Simulation summary

RbTlHg2Sb2 (P-3m1), on the lattice of CsTlHg2Sb2 / vdW-DF2 / modulus of rigidity (Hill average) 8.06 GPa / VRH Young's modulus 20.55 GPa / elastic constant C11 38.08 GPa / elastic constant C12 18.60 GPa / elastic constant C13 6.91 GPa / elastic constant C33 15.61 GPa
SnAuSb (P4̄3m) / MS0 / formation energy from the elements -0.14 eV/atom
Fr2NiH4 (I4/mmm), at 3 GPa / r2SCAN meta-GGA / E_onset (α = 10 μm⁻¹) 2.936 eV / R at 589 nm 12.56 % / refractive index at 589 nm 2.068 / 589 nm extinction coefficient 0.220 / refractive index at 193 nm 1.929 / 193 nm extinction coefficient 0.434
LaPdIn (P-6m2) / AM05 / volume 24.0 A^3/atom
HgAg₂GeSe₃Te (Cm) / DFT (PBEsol) / volume 27.1 A^3/atom
PbCaBa (Pnma), at 1 GPa / r2SCAN meta-GGA / maximum first-shell bond length around barium 4.617 Å / dilatation ΔV/V -3.275 %
Ba₇Sb₃N₂ (I4/mmm) / r2SCAN meta-GGA / volume 35.4 A^3/atom
TiTa₂SiC₄ (P3m1), P3m1 order with 30% unlike pairs / HSE06 hybrid DFT (remark: doubtful: it includes the strain energy of another functional's geometry) / total energy minus that of the P3m1 configuration in which 40% of pairs are unlike -12.30 meV per atom
ZnNiCr₂ (P4/mmm) / DFT-LDA / volume 11.1 A^3/atom
Ag₃Ni₂Sc₃ (P6̄2m) / DFT (PBEsol) / elastic constant C33 124.5 GPa / elastic constant C44 43.58 GPa / Poisson's ratio νH in the Hill approximation 0.329 / polycrystalline longitudinal sound velocity 4.727 km s⁻¹ / polycrystalline shear wave velocity 2.388 km s⁻¹ / Debye temperature ΘD from the average sound velocity 311.1 K
Fe5GaPb2 (I4/mmm) / PET-OMat-S (machine-learned potential) / lowest q = 0 optical phonon frequency ν_opt (minus sign if imaginary) -60.26 cm-1
CuY (Cmcm) / r²SCAN+SOC / D(E) averaged from about 0.2 eV below to about 0.2 eV above EF 0.776 states/eV per atom / mean Fermi velocity ⟨vF⟩ 3.406 10⁵ m/s
CdZn4Se3Te2 (Cm) / HSE06 hybrid DFT (remark: doubtful) / orientationally averaged effective hole mass (harmonic average) 0.487 mₑ
Al₂In₄N₅As (P3m1) / DFT-LDA (remark: doubtful: it includes the strain energy of another functional's geometry) / formation energy from the elements -0.46 eV/atom
moncheite (platinum ditelluride) / PET-OMat-S (machine-learned potential) / volume 26.1 A^3/atom [experiment: volume 24.43 Å³/atom (diffraction)]
BiAg₂SbO₄ (C2), on the lattice of K2BiSbO4 / r2SCAN meta-GGA / nearest-neighbor distance averaged over all atoms 2.058 Å / mean distance between the silver site and the 6 closest atoms 2.848 Å
Lu2Pt2O7 (Fd-3m), -1.2% biaxial strain in the (111) plane / r2SCAN meta-GGA / orientationally averaged effective hole mass (harmonic average) 1.409 mₑ / median photon energy hν for optical transitions 5.899 eV / strain energy Es 4.797 meV per atom / mean in-plane stress (negative in compression) -4.962 GPa
InCdLiSe₃ (Cm) / optB88-vdW (remark: doubtful: it includes the strain energy of another functional's geometry) / formation energy from the elements -0.78 eV/atom
IrMo₂O₆ (P3̄m1) / r2SCAN meta-GGA (remark: not the ground state) / magnetic moment per atom 0.44 μ_B/atom
ordered Al₀.₅Ga₀.₅P₀.₂₅As₀.₇₅ (F4̄3m) / DFT (PBEsol) / volume 22.1 A^3/atom
Au₃Ba₂YO₆ (P4/mmm) / mBEEF / D(E) averaged from about 0.4 eV below to about 0.4 eV above EF 0.082 states/eV per atom
In₆NiCuPd₄ (I4/mmm) / AM05 (remark: doubtful: it includes the strain energy of another functional's geometry) / formation energy from the elements -0.37 eV/atom
Mn2Ge (P63/mmc), spins ferromagnetic / optB88-vdW / formation energy from the elements 0.00 eV/atom
TiNbMoCu (Pmmm), +1% biaxial strain in the (001) plane / vdW-DF2 / volume 16.9 A^3/atom
AgTi (P4/mmm) / r2SCAN meta-GGA / D(E) averaged from about 0.4 eV below to about 0.4 eV above EF 1.175 states/eV per atom / ΔE vs. R3̄m order -68.00 meV per atom
AuCaAs (P6̄m2) / AM05 / D(E) averaged from about 0.2 eV below to about 0.2 eV above EF 0.293 states/eV per atom / mean Fermi velocity ⟨vF⟩ 4.550 10⁵ m/s
CuNdO₃ (Pm3̄m) / PBEsol+SOC / D(E) averaged from about 0.2 eV below to about 0.2 eV above EF 1.275 states/eV per atom / max. atomic spin moment ms 2.792 μ_B / maximum on-site orbital magnetic moment (absolute value) 2.573 μ_B
1T-NbS2 (P-3m1) / r2SCAN meta-GGA (remark: doubtful: it includes the strain energy of another functional's geometry) / formation energy from the elements -1.18 eV/atom [experiment: NbS2 (phase not stated): formation enthalpy -356 kJ/mol (298.15 K)]
AgHfGe₂ (P4/nmm) / PET-MAD-S 1.6 (machine-learned potential) (remark: without LO-TO splitting) / highest optical phonon frequency at Γ 202 cm-1
TiVNb16 (C2/m) / r2SCAN meta-GGA / D(E) averaged from about 0.4 eV below to about 0.4 eV above EF 1.409 states/eV per atom
ordered Sn₀.₅Ge₀.₄₃₇₅Si₀.₀₆₂₅ (P3m1) / r2SCAN meta-GGA / volume 28.7 A^3/atom
AlCdAgTe₃ (Cm), +1.6% biaxial strain in the (001) plane / HSE06 hybrid DFT (remark: doubtful) / orientationally averaged effective hole mass (harmonic average) 0.292 mₑ